When AlGaNP (Pmm2, no. 25) is calculated with WC (remark: doubtful), the density of states within about 0.2 eV of the Fermi energy is 0.040 states/eV per atom.
Measurements on O2Sn (P42/mnm) find a volume of 11.92 Å³/atom (diffraction). We ran PET-OMat-S (machine-learned potential) on rutile O2Sn (P42/mnm, no. 136) and found that its cell volume per atom is 12.6 A^3/atom.
We ran GGA-PBE on CuPb2S6W (I4/m, no. 87) and found that its density of states within about 0.2 eV of the Fermi energy is 0.569 states/eV per atom.
When Hg2PbS4Sn (Cmmm, no. 65) is calculated with PET-OMAD-S (machine-learned potential), the ΔH_f is -0.29 eV/atom.
We ran r²SCAN on FeGa2LaO6 (I-42m, no. 121) and found that its largest single-site spin moment (m_max) is 4.038 μ_B.
We ran rSCAN on Ag4Li2PbZn (R-3m, no. 166) and found that its density of states within about 0.2 eV of the Fermi energy is 0.264 states/eV per atom.
We ran MACE-MPA-0 (machine-learned potential) on ZrHf2TiS8 (C222) and found that its cell volume per atom is 22.7 A^3/atom.
When GaSb (Pa-3, no. 205) (at 2 GPa) is calculated with PET-OMAD-S (machine-learned potential), the cell volume per atom is 25.0 A^3/atom.
In the lab, unstrained NiO (Fm-3m) shows a volume of 9.08 Å³/atom (diffraction). We ran GGA-PBE on bunsenite (NiO) (-1.2% biaxial strain in the (001) plane) (remark: not the ground state) and found that its cell volume per atom is 9.2 A^3/atom.
We ran GGA-PBE on AlCoCu (P3m1, no. 156) and found that its density of states within about 0.2 eV of the Fermi energy is 0.827 states/eV per atom, its avg. Fermi velocity v_F is 2.603 10⁵ m/s, its degree of spin polarisation around E_F is -47.65 % and its largest single-site spin moment (m_max) is 1.049 μ_B.
We ran MACE-MPA-0+D3(BJ) (machine-learned potential) on Bi2SSb2Te5 (C2/m, no. 12) and found that its modulus of rigidity (Hill average) is 17.59 GPa, its Hill-averaged Young's modulus is 45.04 GPa, its Poisson's ratio (Voigt–Reuss–Hill average) is 0.280, its longitudinal acoustic velocity (polycrystalline average) is 2.869 km s⁻¹, its transverse acoustic velocity v_T in polycrystalline form is 1.585 km s⁻¹ and its θ_D from elastic constants is 166.4 K.
We ran PET-OMat-S (machine-learned potential) on InN3Y2 (C2/m, no. 12) and found that its modulus of rigidity (Hill average) is 80.41 GPa, its Hill-averaged Young's modulus is 203.8 GPa, its highest phonon frequency at q = 0 for the cell used in the calculation is 539.9 cm⁻¹, its total energy with respect to the Immm-ordered phase is -4.093 meV per atom, its Poisson's ratio (Voigt–Reuss–Hill average) is 0.268 and its longitudinal acoustic velocity (polycrystalline average) is 6.235 km s⁻¹.